DFT results

Compound; Symmetry; System; Method; Remark; Result; observed
ThNi2; P6/mmm; -; rVV10; -; "mean density of states in a window of roughly ±0.2 eV centred on E_F 1.188 states/eV per atom; average Fermi velocity 2.776 10⁵ m/s"; -
copper; -; pressure: 9 GPa; DFT (PBE); -; "mean density of states in a window of roughly ±0.2 eV centred on E_F 0.289 states/eV per atom; average Fermi velocity 11.06 10⁵ m/s; unscreened plasma energy averaged over polarisation directions 9.297 eV; ρ × λ (directional average) 6.328 10⁻¹⁶ Ω m²"; Cu (Fm-3m) at ambient pressure: plasma energy = 8.4 eV (300 K, infrared Drude fit)
WGeSi; I4mm; sheared by +3.38% between the [100] and [001] axes; revTPSS; -; "mean density of states in a window of roughly ±0.2 eV centred on E_F 0.157 states/eV per atom; average Fermi velocity 5.035 10⁵ m/s"; -
CrPbO4; Cmmm; -; LAK; -; "mean density of states in a window of roughly ±0.2 eV centred on E_F 0.335 states/eV per atom; spin polarization near the Fermi level 100 %; highest spin magnetic moment among all atomic sites 2.250 μB"; -
ZrTiN2; P4/mmm; -; DFT (PBE); -; "mean density of states in a window of roughly ±0.2 eV centred on E_F 0.435 states/eV per atom; average Fermi velocity 6.998 10⁵ m/s; relative energy vs. the C2/m polymorph 23.47 meV/atom"; -
moncheite (platinum ditelluride); -; -; DFT-LDA; -; "mean density of states in a window of roughly ±0.2 eV centred on E_F 0.422 states/eV per atom; modulus of rigidity (Hill average) 36.84 GPa; VRH Young's modulus 94.54 GPa; C11 156.8 GPa; C12 58.09 GPa; C13 50.17 GPa"; -
SiIn; F-43m; -; DFT-LDA; -; "mean density of states in a window of roughly ±0.2 eV centred on E_F 0.648 states/eV per atom; average Fermi velocity 7.195 10⁵ m/s; relative energy vs. the I-4m2 polymorph 122.8 meV/atom"; -
zincblende indium monobismuthide; -; -; DFT (PBEsol); doubtful; mean density of states in a window of roughly ±0.2 eV centred on E_F 0.089 states/eV per atom; -
AlB2-type yttrium diboride; P6/mmm; -; DFT (PBEsol); -; "mean density of states in a window of roughly ±0.2 eV centred on E_F 0.323 states/eV per atom; average Fermi velocity 6.118 10⁵ m/s"; -
MnTaP2; P-3m1; -; DFT (PBE); -; "mean density of states in a window of roughly ±0.2 eV centred on E_F 0.523 states/eV per atom; average Fermi velocity 3.333 10⁵ m/s; spin polarization near the Fermi level -15.57 %; highest spin magnetic moment among all atomic sites 2.075 μB"; -
zirconium monosulfide; P4/nmm; -; optB88-vdW; -; "mean density of states in a window of roughly ±0.2 eV centred on E_F 0.656 states/eV per atom; average Fermi velocity 4.859 10⁵ m/s"; -
PbGe7; Pmm2; -; GFN1-xTB (tight binding); -; "mean density of states in a window of roughly ±0.2 eV centred on E_F 0.051 states/eV per atom; modulus of rigidity (Hill average) 27.69 GPa; VRH Young's modulus 72.58 GPa; VRH Poisson's ratio 0.310; isotropic aggregate V_P 4.209 km s⁻¹; v_t (polycrystal) 2.207 km s⁻¹"; -
Co4Pt3Pd; Pmmm; -; DFT-LDA; -; "mean density of states in a window of roughly ±0.2 eV centred on E_F 1.187 states/eV per atom; spin polarization near the Fermi level -59.20 %; highest spin magnetic moment among all atomic sites 1.768 μB"; -
Zr5C2N3; R-3m; -; SCAN; -; mean density of states in a window of roughly ±0.2 eV centred on E_F 0.236 states/eV per atom; -
CaCu5-type LaCo5; -; pressure: 12 GPa; DFT (PBE); -; "mean density of states in a window of roughly ±0.2 eV centred on E_F 1.507 states/eV per atom; spin polarization near the Fermi level -79.03 %; highest spin magnetic moment among all atomic sites 1.474 μB"; LaCo5 (P6/mmm) at ambient pressure: ordered moment = 1.6 μB (for Co, 293 K, time-of-flight neutron powder diffraction)
RuCuAl4; P4/mmm; -; vdW-DF-cx; doubtful: the k-mesh, or the interpolation on it, may be too coarse; mean density of states in a window of roughly ±0.2 eV centred on E_F 0.343 states/eV per atom; -
CoNiGeSi; Pmm2; (100)-plane biaxial strain: -3%; r2SCAN meta-GGA; doubtful: the average over energy may be far from the value at the Fermi level itself, and can even change the other way; mean density of states in a window of roughly ±0.2 eV centred on E_F 0.529 states/eV per atom; -
CsCl-type GdZn; -; -; DFT-LDA; -; "mean density of states in a window of roughly ±0.2 eV centred on E_F 1.232 states/eV per atom; average Fermi velocity 2.704 10⁵ m/s; spin polarization near the Fermi level -1.69 %; highest spin magnetic moment among all atomic sites 6.956 μB"; -
CuAlSn; I4mm; lattice parameters set to CuInSn values; DFT (PBE); -; "mean density of states in a window of roughly ±0.2 eV centred on E_F 0.461 states/eV per atom; average Fermi velocity 9.645 10⁵ m/s"; -
La2NiLiSb4; P-4m2; -; r2SCAN meta-GGA; -; mean density of states in a window of roughly ±0.2 eV centred on E_F 0.377 states/eV per atom; -
RuNiCuAl2; I4mm; -; DFT (PBEsol); -; mean density of states in a window of roughly ±0.2 eV centred on E_F 0.540 states/eV per atom; -
delta-tungsten mononitride; -; (0001)-plane biaxial strain: +2.4%; PBE+SOC; -; "mean density of states in a window of roughly ±0.2 eV centred on E_F 0.571 states/eV per atom; average Fermi velocity 6.055 10⁵ m/s"; -
GaTaGe2; P6_3mc; -; r2SCAN meta-GGA; doubtful; mean density of states in a window of roughly ±0.2 eV centred on E_F 0.254 states/eV per atom; -
TaCrMo2N4; P-6m2; -0.75% [11-20] uniaxial strain; DFT-LDA; -; mean density of states in a window of roughly ±0.2 eV centred on E_F 0.457 states/eV per atom; -
Ca2Hg3Ge; R-3m; +3% uniaxial strain along [11-20], other dimensions held; DFT (PBE); -; "mean density of states in a window of roughly ±0.2 eV centred on E_F 0.510 states/eV per atom; total energy per atom referenced to zero strain 4.435 meV/atom; uniaxial normal stress (compression negative) 1.735 GPa"; -
B20 manganese silicide; P2_13; -; SCAN; -; "mean density of states in a window of roughly ±0.2 eV centred on E_F 0.299 states/eV per atom; spin polarization near the Fermi level -33.21 %; highest spin magnetic moment among all atomic sites 2.253 μB"; ordered moment = 0.4 μB (cubic B20, for Mn, 0 K)
Fe2Co4InAl; R-3m; -; DFT-LDA; doubtful; "mean density of states in a window of roughly ±0.2 eV centred on E_F 0.396 states/eV per atom; spin polarization near the Fermi level 18.33 %"; -
tungsten digermanide; I4/mmm; sheared by +3% between the [100] and [001] axes; DFT (PBE); -; "mean density of states in a window of roughly ±0.2 eV centred on E_F 0.273 states/eV per atom; average Fermi velocity 4.738 10⁵ m/s; total energy per atom referenced to zero strain 5.893 meV/atom; shear stress component 4.137 GPa"; -
Mo2CoNi2; I4mm; -; AM05; -; "mean density of states in a window of roughly ±0.2 eV centred on E_F 1.079 states/eV per atom; spin polarization near the Fermi level -49.58 %; highest spin magnetic moment among all atomic sites 1.111 μB"; -
divanadium trioxide; R-3m; pressure: 8 GPa; DFT (PBEsol); -; mean density of states in a window of roughly ±0.2 eV centred on E_F 0.333 states/eV per atom; -
GeSiCSn; Pmm2; -; PBEsol+D3(BJ); -; "mean density of states in a window of roughly ±0.2 eV centred on E_F 0.287 states/eV per atom; average Fermi velocity 8.153 10⁵ m/s"; -
PbIn; R-3m; -; r2SCAN meta-GGA; -; "mean density of states in a window of roughly ±0.2 eV centred on E_F 0.430 states/eV per atom; average Fermi velocity 12.67 10⁵ m/s"; -